DFT results

crystal & space group & measured & theory & cell volume per atom [Å3/atom] \\
\hline
tetragonal Mg$_{2}$MnPd$_{6}$ & #136 & - & r²SCAN & 15.2 \\
tetragonal Ni$_{5}$Zn$_{2}$Sn & #139 & - & r²SCAN & 12.1 \\
TmTl7 & Fm-3m & - & r²SCAN & 27.9 \\
rhombohedral aluminum arsenite & #148 & - & r2SCAN0 & 12.9 \\
alpha-Hf2O(PO4)2 & C2/m & - & r2SCAN+rVV10 & 12.8 \\
baddeleyite-type niobium oxynitride & - & volume 10.65 Å³/atom (diffraction) & rev-vdW-DF2 & 10.7 \\
monoclinic TlIn$_{5}$S$_{6}$ & #11 & - & r2SCAN+rVV10 & 25.1 \\
tetragonal WSi & #129 & - & r²SCAN & 14.0 \\
trigonal In$_{6}$Si$_{2}$O$_{7}$ & #147 & - & r²SCAN & 19.3 \\
rhombohedral BiSc$_{3}$Te$_{2}$ & #166 & - & r²SCAN & 26.2 \\
monoclinic holmia & #12 & Ho2O3 (Ia-3): volume 14.80 Å³/atom (diffraction) & r²SCAN & 13.4 \\
Ba4P & Fdd2 & - & r²SCAN & 55.0 \\
orthorhombic Sr$_{4}$CoSbO$_{8}$ & #65 & - & r2SCAN+U+rVV10 & 13.9 \\
tetragonal NaAu$_{4}$In$_{2}$ & #139 & - & r²SCAN & 20.4 \\
rhombohedral La$_{4}$Ni$_{2}$InB$_{6}$ & #166 & - & r²SCAN & 15.9 \\
tetragonal CaScBi & #129 & - & r²SCAN & 28.8 \\
monoclinic Ag$_{2}$In$_{2}$Te$_{3}$Se & #5 & - & r2SCAN+rVV10 & 32.0 \\
delta-NiIn & - & - & r²SCAN & 15.1 \\
rhombohedral Dy$_{9}$B$_{5}$S$_{21}$ & #146 & - & r²SCAN & 19.6 \\
tetragonal ordered PdSe$_{0.5}$S$_{0.5}$ & #115 & - & r²SCAN & 20.3 \\
L12 Cu$_{3}$Au & #221 & volume 13.08 Å³/atom (diffraction) & r²SCAN & 13.0 \\
tetragonal Ti$_{2}$Ga$_{3}$ & #83 & volume 15.84 Å³/atom (diffraction) & r²SCAN & 15.5 \\
orthorhombic BaSrMgP$_{2}$ & #36 & - & r2SCAN+rVV10 & 28.2 \\
cubic Hf$_{3}$CSb & #221 & - & r²SCAN & 18.3 \\
cubic Er$_{4}$PtCd & #216 & - & r²SCAN & 25.5 \\
orthorhombic Sm$_{2}$Ru & #62 & - & r²SCAN & 25.0 \\
orthorhombic CdGaON & #29 & - & r²SCAN & 13.4 \\
β-lithium gallium oxide & - & volume 10.75 Å³/atom (diffraction) & r2SCAN+rVV10 & 10.6 \\
orthorhombic Sr$_{2}$CaAlO$_{4}$F & #69 & - & r²SCAN & 13.4 \\
ZnInAsS & R3m & - & r²SCAN & 24.3 \\
monoclinic NaLa$_{5}$Mg$_{4}$W$_{4}$O$_{24}$ & #8 & - & r2SCAN+rVV10 & 12.6 \\
orthorhombic CrMoO$_{4}$ & #65 & - & r²SCAN & 10.4 \\